Computed values

- Ag1 Cu1 Hg1 Pb1 Se4 (I$\bar{4}$, #82): r2SCAN meta-GGA DOS within ~0.2 eV of E$_F$ 0.223 states/eV per atom
- Cs2 I4 Mg1 (I4/mmm, #139): GGA-PBEsol Voigt–Reuss–Hill shear modulus 5.30 GPa, VRH Young's modulus 14.04 GPa, C11 26.41 GPa, C12 5.53 GPa, C13 7.62 GPa, C33 25.97 GPa
- pyrochlore yttrium hafnate (Fd$\bar{3}$m, #227): r2SCAN+D3(BJ) (remark: without LO-TO splitting) ω$_{max}$(Γ) 806 cm^-1
- Hg6 S5 Se1 (Pmm2, #25): PET-MAD-S 1.6 (machine-learned potential) (remark: without LO-TO splitting) ω$_{max}$(Γ) 267 cm^-1
- B1 In1 N2 (P$\bar{4}$m2, #115): PET-MAD-S 1.6 (machine-learned potential) formation enthalpy -0.1 eV/atom
- Ag1 Ni3 (Pm$\bar{3}$m, #221): rVV10 cell volume per atom 13 Å³ per atom
- C1 Hf3 N4 Ti2 (P$\bar{6}$m2, #187): r2SCAN meta-GGA lowest optical phonon frequency at Γ (imaginary shown as negative) 40.19 cm^-1
- Ca1 Cu1 Ga3 (F222, #22): PET-MAD-S 1.6 (machine-learned potential) cell volume per atom 18 Å³ per atom
- Cl1 H1 N2 Sr4 (R$\bar{3}$m, #166): r2SCAN meta-GGA static ε$_r$ 16
- sulphur (Cmcm, #63): DFT-LDA (remark: doubtful: it relaxed to a cell whose proportions differ from the given one's by over 8%; without LO-TO splitting) ω$_{max}$(Γ) 710 cm^-1; vs expt.: S (Fddd): highest zone-centre phonon 476.8 cm⁻¹ (vibrational spectroscopy below 20 K)
- Br6 Cu2 Th1 (P$\bar{3}$1m, #162): optB88-vdW cell volume per atom 28 Å³ per atom
- Mo1 O6 Ti1 V2 (R3, #146), +2.4% biaxial strain in the (11-20) plane: HSE06 hybrid DFT (remark: doubtful) calculated energy gap 0.8 eV
- anatase hafnia (I4$_1$/amd, #141): r2SCAN0 calculated energy gap 7.3 eV; vs expt.: HfO2 (phase not stated): band gap 5.8 eV
- AlBP2 (Pmn21), +1.6% uniaxial strain along [001]: GW (G₀W₀@r2SCAN) calculated energy gap 1.5 eV
- indium tantalate (Cmmm, #65), +4.5% biaxial strain in the (001) plane, other dimensions held: SCAN+rVV10 strain energy E$_s$ 56.68 meV per atom, average in-plane stress (tensile positive) 15.63 GPa
- As3 B4 In1 P1 Sb1 (P1, #1): r2SCAN meta-GGA static ε$_r$ 12
- Li1 P1 Sr1 (P4/nmm, #129): HSE06 hybrid DFT calculated energy gap 1.5 eV
- Mg1 O3 V1 (Cmcm, #63), -2% uniaxial strain along [001]: GGA-PBEsol largest atomic spin magnetic moment 0.753 μ_B, strain energy E$_s$ 3.373 meV per atom, uniaxial tensile stress (negative in compression) -3.897 GPa
- Ba2 Cd1 Mg3 Sb4 (C222, #21): DFT-LDA (remark: doubtful: it includes the strain energy of another functional's geometry) energy relative to the composition-weighted average of BaMg$_2$Sb$_2$ and BaCd$_2$Sb$_2$ in their I4/mmm forms -7.148 meV per atom
- Al6 Au1 Zn2 (P$\bar{6}$2m, #189), on the lattice of NiZn2Al6: HISS calculated energy gap 0.0 eV
- GaAl4As3P2 (R3m): optPBE-vdW calculated energy gap 1.5 eV
- Nb5Cu (Cmmm), on the lattice of V5Cu: HSE06 hybrid DFT lowest optical phonon frequency at Γ (imaginary shown as negative) 127.3 cm^-1
- Ag2 O6 Si1 Te1 (R3, #146): GGA-PBEsol average electron effective mass 0.27 m_0
- MnCo3Ga4 (P4/mmm), +1% uniaxial strain along [001]: r2SCAN meta-GGA net spin moment 0.6 μ_B/atom